First-principles data

Sb4N6Se (space group Pnnm), at 2 GPa; HSE06; mean atomic volume: 15.2 Å^3/atom
ordered Zr₀.₅Ti₀.₅Te₂ (space group No. 36), at 1.5 GPa; r2SCAN+rVV10; mean atomic volume: 28.2 Å^3/atom
As₂K₂Si (space group No. 72); PBEsol; mean atomic volume: 29.1 Å^3/atom
C₁₈H₄F₄N₄S₄ (space group No. 2); HSE06+D3; mean atomic volume: 12.6 Å^3/atom [observed: volume 12.15 Å³/atom (93 K, diffraction)]
CuIn₂MnPt₂Ti₂ (space group No. 115); HSE06 (remark: doubtful); mean atomic volume: 16.4 Å^3/atom
Fe3Pt2PdNi6 (space group Pmm2), at 2.5 GPa; EAM (force field); mean atomic volume: 11.6 Å^3/atom
C4F12O5Sb2 (space group C2/c), at 4 GPa; r2SCAN+D3(BJ); mean atomic volume: 11.5 Å^3/atom [observed: C4F12O5Sb2 (C2/c) at ambient pressure: volume 14.76 Å³/atom (diffraction)]
Se₆Sr₃W (space group No. 12); PBEsol; mean atomic volume: 28.1 Å^3/atom
ordered FrZn₀.₅Cd₀.₅As (space group No. 187), (0001) in-plane biaxial strain of +1.5%; HSEsol+SOC; mean atomic volume: 33.6 Å^3/atom
Au₃Ba₈Cu₃Zn₂ (space group No. 42), Fmm2 ordering, 100% unlike pairs; r2SCAN; mean atomic volume: 34.0 Å^3/atom
AlY₄Zn₂ (space group No. 166); HSE06; mean atomic volume: 25.6 Å^3/atom
SnMg5Se4Te2 (space group P3m1); PET-OMat-S (machine-learned potential); mean atomic volume: 31.1 Å^3/atom
CaIn2Te4 (space group I422), -4.5% biaxial strain in the (001) plane; HSE06; mean atomic volume: 31.8 Å^3/atom
CZSiS (space group No. 40); MACE-MPA-0 (machine-learned potential); mean atomic volume: 18.4 Å^3/atom [observed: Cu2ZnSiS4 (Pmn21): volume 18.26 Å³/atom (296 K, diffraction)]
CuO₃Sn₂ (space group No. 59); r2SCAN+D3(BJ); mean atomic volume: 14.1 Å^3/atom
antifluorite dimagnesium plumbide; PBEsol; mean atomic volume: 26.4 Å^3/atom [observed: volume 26.38 Å³/atom (293 K, diffraction)]